{"compound": "V2WMoTe8", "space_group": "P-6m2", "method": "LDA+U", "net spin moment [Bohr magnetons per atom]": 0.25}
{"compound": "MnFeCoNi", "space_group": "Pmm2", "method": "DFT-PBEsol", "V/N [Å³/atom]": 10.6}
{"compound": "WMoS4", "system": "freestanding sheet, -0.5% equibiaxial in-plane strain", "method": "HSE06@PBE", "valence band maximum below the vacuum level [eV]": 5.98}
{"compound": "tetragonal SrCaZr2O6", "space_group": "P4/mmm", "method": "DFT-PBE", "formation energy [eV per atom]": -3.21}
{"compound": "orthorhombic Si2GeSn", "space_group": "Pmm2", "system": "-0.8% equibiaxial strain in (001)", "method": "DFT-PBEsol", "strain energy per atom [meV per atom]": 1.198, "mean in-plane stress (negative in compression) [GPa]": -0.984}
{"compound": "hexagonal TiCd2", "space_group": "P6_3/mmc", "method": "SevenNet-0 (machine-learned potential)", "formation energy [eV per atom]": 0.15}
{"compound": "orthorhombic InAlAsSb", "space_group": "Pmm2", "system": "ε_biax = +2.4% in the (001) plane, all other strains zero", "method": "DFT-PBE", "remark": "without LO-TO splitting", "ω_max(Γ) [cm⁻¹]": 300}
{"compound": "orthorhombic Pt2AgCu5", "space_group": "Cmmm", "system": "+0.75% equibiaxial strain in (010)", "method": "DFT-PBEsol", "remark": "doubtful", "density of states N(E) averaged over approximately EF ± 0.2 eV [states/eV per atom]": 0.375}
{"compound": "orthorhombic Co2RuO4", "space_group": "Imma", "method": "CHGNet 0.3.0 (machine-learned potential)", "V/N [Å³/atom]": 10.5}
{"compound": "InGaS2", "system": "sheet", "method": "DFT-HSE06", "remark": "doubtful", "electron affinity (EA) [eV]": 4.00}
{"compound": "rhombohedral InGa5As6", "space_group": "R3", "system": "constrained to the InGa5P6 lattice", "method": "PBEsol+D3", "electron band mass [m_e]": 0.12}
{"compound": "hexagonal LaPd5", "space_group": "P6/mmm", "measured": "volume = 17.97 Å³/atom (diffraction)", "method": "MACE-MPA-0 (machine-learned potential)", "V/N [Å³/atom]": 19.1}
{"compound": "monoclinic Hg5MnSe2Te4", "space_group": "Cm", "method": "DFT (LDA)", "density of states N(E) averaged over approximately EF ± 0.4 eV [states/eV per atom]": 0.082, "DOS spin polarization near EF [%]": 15.73, "largest single-site spin moment (m_max) [μB]": 4.013}
{"compound": "trigonal MgGe3Zn2O6", "space_group": "P3m1", "system": "constrained to the MgSn3Zn2O6 lattice", "method": "r²SCAN+rVV10", "electron band mass [m_e]": 0.50}
{"compound": "rhombohedral Fe6TeSe5", "space_group": "R3", "system": "at 4 GPa", "method": "RPBE", "remark": "doubtful: the gap is so narrow that the bands may be crossed or inverted", "calculated bandgap energy [eV]": 0.09}
{"compound": "trigonal SnGeSi2O8", "space_group": "P3", "system": "+1.6% equibiaxial strain in (0001)", "method": "PBE+D3", "V/N [Å³/atom]": 18.2}